Calculated properties

According to DFT-r2SCAN, UScC2 (R-3m, #166) has a volume per atom of 14.5 Å³ per atom.
Experimentally, Y6WO12 (R-3) has a volume of 13.45 Å³/atom (diffraction). According to r2SCAN+rVV10, Y6WO12 (R-3, #148) has a volume per atom of 13.4 Å³ per atom.
According to r2SCAN+rVV10, NaN3 (P63/mmc) has a volume per atom of 13.8 Å³ per atom.
At the r2SCAN+rVV10 level, ordered Cs0.5Li0.5BeCl3 (P1, #1) shows a volume per atom of 23.2 Å³ per atom.
Experiment gives CuI (P63mc) a volume of 28.51 Å³/atom (diffraction). According to DFT-HSE06, wurtzite CuI has a volume per atom of 28.3 Å³ per atom.
Experiment gives CdSeO3 (Pnma) a volume of 13.43 Å³/atom (298 K, diffraction). According to r2SCAN+rVV10, CdSeO3 (R-3) has a volume per atom of 14.7 Å³ per atom.
At the DFT-r2SCAN level, Ca3Ag3AuP2 (P-62m, #189) shows a volume per atom of 20.7 Å³ per atom.
At the DFT-r2SCAN level, LaRu2In2B (P4/mmm) shows a volume per atom of 18.7 Å³ per atom.
At the DFT-r2SCAN level, LiPt2Bi3 (R3m, #160) shows a volume per atom of 23.9 Å³ per atom.
At the DFT-r2SCAN level, PdPtBe (P4/mmm, #123) shows a volume per atom of 12.6 Å³ per atom.
According to DFT-HSE06, Mg3GeS4 (R3m) has a volume per atom of 18.2 Å³ per atom.
When ScPd3 (Pm-3m) is measured, the volume is 15.79 Å³/atom (diffraction). At the DFT-r2SCAN level, AuCu3-type ScPd3 shows a volume per atom of 15.7 Å³ per atom.
According to r2SCAN+rVV10, CsPdCl3 (Pm-3m, #221) has a volume per atom of 24.6 Å³ per atom.
According to DFT-r2SCAN, Th6Si5Te3 (R-3m, #166) has a volume per atom of 26.7 Å³ per atom.
Experiment gives HgIn (R-3m) a volume of 24.34 Å³/atom (diffraction). At the r2SCAN+rVV10 level, HgIn (R-3m) shows a volume per atom of 24.9 Å³ per atom.
At the DFT-r2SCAN level, CuAu2Sn3Sb3 (R3m, #160) shows a volume per atom of 24.3 Å³ per atom.
Experiment gives LiNbWO6 (P-421m) a volume of 11.29 Å³/atom (diffraction). According to DFT-r2SCAN, α-LiNbWO6 has a volume per atom of 11.3 Å³ per atom.
According to r2SCAN+rVV10, Na2Pb5Sn (P4/mmm, #123) has a volume per atom of 28.2 Å³ per atom.
Measurements on CuAu (P4/mmm) find a volume of 14.39 Å³/atom (diffraction). According to DFT-r2SCAN, L10 CuAu has a volume per atom of 14.6 Å³ per atom.
According to DFT-r2SCAN, Li6Ir7Al16 (Fm-3m) has a volume per atom of 15.5 Å³ per atom.
According to DFT-PBEsol, CaSn (P4/mmm, #123) has a volume per atom of 26.8 Å³ per atom.
At the DFT-r2SCAN level, YTh (P-6m2, #187) shows a volume per atom of 32.6 Å³ per atom.
According to r2SCAN+rVV10, ZnGeTe2 (P3m1, #156) has a volume per atom of 28.0 Å³ per atom.
According to DFT-HSE06, CsCu3Se2 (P-3m1, #164) has a volume per atom of 31.5 Å³ per atom.
According to DFT-r2SCAN, Hf6TcH (I-4m2, #119) has a volume per atom of 18.8 Å³ per atom.
At the DFT-r2SCAN level, GeNbTe (Immm, #71) shows a volume per atom of 20.7 Å³ per atom.
At the r2SCAN+rVV10 level, Na2ZnSnS4 (I-42m) shows a volume per atom of 20.8 Å³ per atom.
When CaBe2Ge2 (P4/nmm) is measured, the volume is 16.03 Å³/atom (diffraction). At the DFT-r2SCAN level, CaBe2Ge2 (I4/mmm, #139) shows a volume per atom of 16.0 Å³ per atom.
At the rev-vdW-DF2 level, TaBr2F (C2/m, #12) shows a volume per atom of 23.6 Å³ per atom.
According to DFT-r2SCAN, GeB2O5 (C2221, #20) has a volume per atom of 13.3 Å³ per atom.
According to DFT-r2SCAN, Ir2S3 (Pbcn) has a volume per atom of 15.8 Å³ per atom.
At the r2SCAN+rVV10 level, ordered W0.5Mo0.5O3 (R3, #146) shows a volume per atom of 12.8 Å³ per atom.